Calculated properties

| Crystal | Space group | System | Theory | Remark | Total magnetic moment per atom [μB per atom] | experimental value |
|---|---|---|---|---|---|---|
| rhombohedral FeNi | No. 166 | same cell size and shape as FePd | DFT (PBE) | - | 1.78 | unstrained Fe0.5Ni0.5 (alloy, Fm-3m): saturation moment per atom 1.65 μB (magnetisation) |
| Co3Pd | R-3m | -3% biaxial strain in the (0001) plane | DFT (PBEsol) | - | 1.32 | - |
| monoclinic NaFeO2 | No. 12 | +0.75% equibiaxial strain in (001) | LAK | - | 0.00 | unstrained NaFeO2 (R-3m): saturation moment per atom 1.25 μB (in a saturating field, pulsed-field magnetization to 25 T) |
| NiO | Fm-3m | +1.6% biaxial strain in the (110) plane | DFT (PBE) | not the ground state | 0.91 | - |
| FeTe | Cmme | +2.4% biaxial strain in the (001) plane | DFT-LDA | - | 0.00 | - |
| HfMoS4 | - | freestanding sheet | HSE06 hybrid DFT | doubtful | 0.28 | - |
| monoclinic Sr3CoNb2O9 | No. 5 | - | PBE+U | - | 0.20 | - |
| IrCo3 | Pm-3m | - | PW91 | - | 1.03 | - |
| orthorhombic Fe2Pt3PdNi2 | No. 25 | same cell size and shape as Fe2Co3PdNi2 | DFT (PBE) | - | 1.09 | - |
| hcp Co | No. 194 | - | DFT (PBE) | - | 1.62 | saturation moment per atom 1.7 μB (0 K) |
| orthorhombic NdOBr | No. 67 | uniaxially strained by -0.75% along [100] | PBE0 | - | 0.00 | - |
| magnetite (Fe3O4) | Fd-3m | +0.8% biaxial strain in the (001) plane | DFT (PBE) | - | 0.57 | unstrained Fe3O4 (Fd-3m): saturation moment per atom 0.586 μB (approximate) |
| hexagonal TaMn2B6 | No. 191 | same cell size and shape as TaMo2B6 | DFT (PBEsol) | - | 0.52 | - |
| FeScO2Cl2 | - | freestanding sheet | DFT (PBEsol) | not the ground state | 0.79 | - |
| cubic PbRuO3 | No. 221 | same cell size and shape as BaRuO3 | HSE06 hybrid DFT | - | 0.40 | - |
| Mn2CoNi | Pmmm | at 8 GPa | DFT (PBEsol) | - | 0.00 | - |